DFT results

Calculations on trigonal TaTiN (P3m1, #156) with RPBE yield a volume of 13.2 Å³ per atom. With SevenNet-l3i5 (machine-learned potential), we obtain for MgZnSe2 (R-3m) (+2% biaxial strain in the (0001) plane) a volume of 20.7 Å³ per atom. With DFT-r2SCAN, we obtain for L12 Ir3Hf (+1.2% (001) biaxial strain) a volume of 15.5 Å³ per atom. When unstrained Ir3Hf (Pm-3m) is measured, the volume is 15.23 Å³/atom (diffraction). With DFT-PBE, we obtain for LiMg7 (P-6m2) a volume of 22.3 Å³ per atom. With MEAM (force field), we obtain for rock-salt NbC (Fm-3m) (+1.6% biaxial strain in the (001) plane) a volume of 12.1 Å³ per atom. Experimentally, unstrained NbC (Fm-3m) has a volume of 11.16 Å³/atom (diffraction). With DFT-PBE, we obtain for CsCl-type AlNi a volume of 12.1 Å³ per atom. When AlNi (Pm-3m) is measured, the volume is 11.96 Å³/atom (diffraction). Calculations on tetragonal AlInP2 (P-4m2, #115) (+1.6% uniaxial deformation along [110]) with DFT-PBEsol yield a volume of 22.9 Å³ per atom. With DFT-r2SCAN, we obtain for tetragonal PtRuZrSi2 (I-4m2, #119) a volume of 15.6 Å³ per atom. With DFT-r2SCAN, we obtain for cubic Laves phase W2Zr a volume of 18.5 Å³ per atom. In the lab, W2Zr (Fd-3m) shows a volume of 18.36 Å³/atom (diffraction). With PET-OMat-S (machine-learned potential), we obtain for Na2Te (Fm-3m) (-3% uniaxial strain along [001]) a volume of 32.4 Å³ per atom. Experiment gives unstrained Na2Te (Fm-3m) a volume of 32.60 Å³/atom (diffraction). Calculations on InAl2P2As (I-4m2) (-1.5% biaxial strain in the (001) plane) with revTPSS yield a volume of 22.7 Å³ per atom. Calculations on cubic In2Ga (Fm-3m, #225) with WC yield a volume of 25.2 Å³ per atom. Calculations on 3C-SiC (-2.4% uniaxial deformation along [110]) with EDIP (force field) yield a volume of 10.2 Å³ per atom. When unstrained SiC (F-43m) is measured, the volume is 10.35 Å³/atom (diffraction). With DFT-PBEsol, we obtain for Al2PSb (R3m) a volume of 24.6 Å³ per atom. Calculations on hexagonal close-packed Zn (pressure: 20 GPa) with DFT (LDA) yield a volume of 11.5 Å³ per atom. As measured, Zn (P63/mmc) at ambient pressure has a volume of 15.21 Å³/atom (diffraction). Calculations on NiAs-type MgSe (P63/mmc) with DFT-PBEsol yield a volume of 20.3 Å³ per atom. With PET-OMAD-S (machine-learned potential), we obtain for rhombohedral GeTe (+2% (0001) biaxial strain) a volume of 26.4 Å³ per atom. Experimentally, unstrained GeTe (Fm-3m) has a volume of 26.81 Å³/atom (diffraction). Calculations on O3-RhNaO2 (R-3m, #166) (+3% (0001) biaxial strain) with PET-MAD-S 1.6 (machine-learned potential) yield a volume of 10.9 Å³ per atom. As measured, unstrained RhNaO2 (R-3m) has a volume of 10.75 Å³/atom (diffraction). With PET-OMAD-S (machine-learned potential), we obtain for TiNb2B6 (R-3m) a volume of 8.9 Å³ per atom. Calculations on wulfenite (MoPbO4) (I41/a, #88) with DFT (LDA) yield a volume of 13.9 Å³ per atom. Experiment gives it a volume of 14.88 Å³/atom (diffraction). Calculations on α-KHF2 (I4/mcm, #140) (pressure: 8 GPa) with PET-OMAD-S (machine-learned potential) yield a volume of 11.2 Å³ per atom. Experiment gives KHF2 (I4/mcm) at ambient pressure a volume of 13.68 Å³/atom (diffraction). With MACE-MPA-0 (machine-learned potential), we obtain for zinc-blende GaP (F-43m) (-2% biaxial strain in the (111) plane) a volume of 20.3 Å³ per atom. As measured, unstrained GaP (F-43m) has a volume of 20.24 Å³/atom (diffraction). Calculations on trigonal Mg2HgS3 (P3m1, #156) with PET-OMAD-S (machine-learned potential) yield a volume of 23.4 Å³ per atom. Calculations on AgCuSn2 (P-3m1) with DFT-PBE yield a volume of 21.6 Å³ per atom. With PET-OMat-S (machine-learned potential), we obtain for B20 AlPt (pressure: 3 GPa) a volume of 14.6 Å³ per atom. Calculations on CuAu-ordered GaInP2 (P-4m2, #115) with DFT-PBEsol yield a volume of 22.7 Å³ per atom. With DFT-PBE, we obtain for GaAl3N4 (I-42m) a volume of 10.9 Å³ per atom. Calculations on Heusler AlCu2Zr with EAM (force field) yield a volume of 15.2 Å³ per atom. Calculations on AlB2-type ZrB2 (pressure: 2.5 GPa) with DFT-PBEsol yield a volume of 10.0 Å³ per atom. In experiments on ZrB2 (P6/mmm) at ambient pressure, the volume is 10.18 Å³/atom (diffraction). Calculations on rock-salt CaSe (pressure: 6 GPa) with DFT-PBEsol yield a volume of 22.9 Å³ per atom. With DFT-PBEsol, we obtain for rock-salt ScSe (Fm-3m, #225) a volume of 19.6 Å³ per atom. Experiment gives ScSe (Fm-3m) a volume of 20.09 Å³/atom (diffraction). Calculations on Sr2ZnN2 (I4/mmm) with DFT (LDA) yield a volume of 17.9 Å³ per atom. In the lab, Sr2ZnN2 (I4/mmm) shows a volume of 19.24 Å³/atom (diffraction).